At the HSE06 level, ScCrTeO<sub>6</sub> (P321) (remark: the magnetic order is undecided) shows a magnetic moment per atom of 0.11 Bohr magnetons per atom.
According to AFQMC on the volume (with the RPA's size correction), Sc<sub>2</sub>ZrWO<sub>8</sub> (I-4) has an AFQMC bulk modulus of 159.5 GPa, a volume from auxiliary-field quantum Monte Carlo of 10.93 A^3/atom and an AFQMC volume correction of -1.1 %.
At the r2SCAN level, a (3 1 0)-oriented surface of Zr<sub>2</sub>Co<sub>2</sub>In (P4/mbm) shows a work function φ of 3.97 eV.
At the r2SCAN level, NbCo<sub>2</sub>B<sub>4</sub> (Immm) shows a magnetic moment per atom of 0.00 Bohr magnetons per atom.
According to r2SCAN, a (1 1 0)-oriented surface of C1b MnPtSb has a work function φ of 4.60 eV.
At the r2SCAN+rVV10 level, monoclinic GaTe (C2/m) shows a V/N of 30.4 A^3/atom. In the lab, GaTe (C2/m) shows a volume of 29.94 Å³/atom (diffraction).
According to G₀W₀@r2SCAN, Ba4Hf3O10 (I4/mmm) has a theoretical smallest vertical QP gap minus fundamental QP gap (G₀W₀ without e–h interaction) of 0.12 eV.
At the r2SCAN+rVV10 level, a (3 3 1)-oriented surface of half-Heusler LiMgSb (F-43m) shows a surface formation energy of 0.65 J/m2.